Au3In (space group Pmmn, No. 59), -1% uniaxial strain along [001]
functional: PET-MAD-S 1.6 (machine-learned potential)
atomic volume: 18.6 Å³/atom
observed: unstrained Au3In (Pmmn): volume 17.98 Å³/atom (diffraction)

VCu (space group Pm-3m, No. 221)
functional: rSCAN
atomic volume: 12.6 Å³/atom

AgSbS (space group C2/m, No. 12), at 3 GPa
functional: PBEsol
atomic volume: 21.3 Å³/atom

Sn3Ge8Pb (space group P3m1, No. 156)
functional: r2SCAN
atomic volume: 27.3 Å³/atom

Ti2MoAl5 (space group Pmm2, No. 25)
functional: MS-B86bl
atomic volume: 15.7 Å³/atom

OsRuAs4 (space group P2/m, No. 10)
functional: PBEsol
atomic volume: 16.7 Å³/atom

CsRbH2 (space group R3m, No. 160)
functional: B3LYP
atomic volume: 31.1 Å³/atom

Ag2GaAlO4 (space group Pnnm, No. 58)
functional: PBEsol
atomic volume: 11.4 Å³/atom

polonium(IV) oxide (space group Fm-3m, No. 225), +2% biaxial strain in the (001) plane
functional: SOGGA
atomic volume: 13.7 Å³/atom
observed: unstrained PoO2 (Fm-3m): volume 15.33 Å³/atom (diffraction)

Cd3Sc3Sb3SeS2 (space group Cm)
functional: BEEF-vdW
atomic volume: 32.4 Å³/atom

Zn2Sn2P3As (space group C2)
functional: PBEsol
atomic volume: 22.9 Å³/atom

lanthanum ditelluride (space group P2_1/c, No. 14)
functional: r2SCAN
atomic volume: 32.6 Å³/atom
observed: LaTe2 (P4/nmm): volume 31.74 Å³/atom (diffraction)

TaV2 (space group I4/mmm, No. 139)
functional: r2SCAN
atomic volume: 14.9 Å³/atom
observed: TaV2 (Fd-3m): volume 15.29 Å³/atom (diffraction)

AgZn2InO4 (space group I-42m), -3% uniaxial strain along [110]
functional: LDA
atomic volume: 13.1 Å³/atom

gold(II) fluoride (space group Cmce, No. 64), +2% uniaxial strain along [001]
functional: optB88-vdW
atomic volume: 15.7 Å³/atom

Zr2RuIn (space group P4/mmm), at 16 GPa
functional: PBEsol
atomic volume: 17.5 Å³/atom

Ti3Ag (space group Pm-3n, No. 223)
functional: HISS
atomic volume: 16.6 Å³/atom
observed: Ti3Ag (P4/mmm): volume 17.31 Å³/atom (diffraction)

In2LuAlS6 (space group R3, No. 146)
functional: r2SCAN
atomic volume: 21.3 Å³/atom

SrPtAs (space group P-6m2, No. 187)
functional: PBEsol
atomic volume: 23.1 Å³/atom

ScZrNi2 (space group P4/mmm, No. 123)
functional: HSE06
atomic volume: 16.2 Å³/atom

MgPtGa3 (space group I4mm, No. 107)
functional: PET-OMAD-S (machine-learned potential)
atomic volume: 17.5 Å³/atom

Ga2AlPAs2 (space group I-4m2, No. 119)
functional: PET-OMAD-S (machine-learned potential)
atomic volume: 21.9 Å³/atom

NaIrS2 (space group R-3m, No. 166)
functional: WC
atomic volume: 17.6 Å³/atom

LaOBr (space group P4/nmm)
functional: HSE06
remark: doubtful: it relaxed to a cell whose proportions differ from the given one's by over 8%
atomic volume: 23.6 Å³/atom
observed: volume 21.31 Å³/atom (diffraction)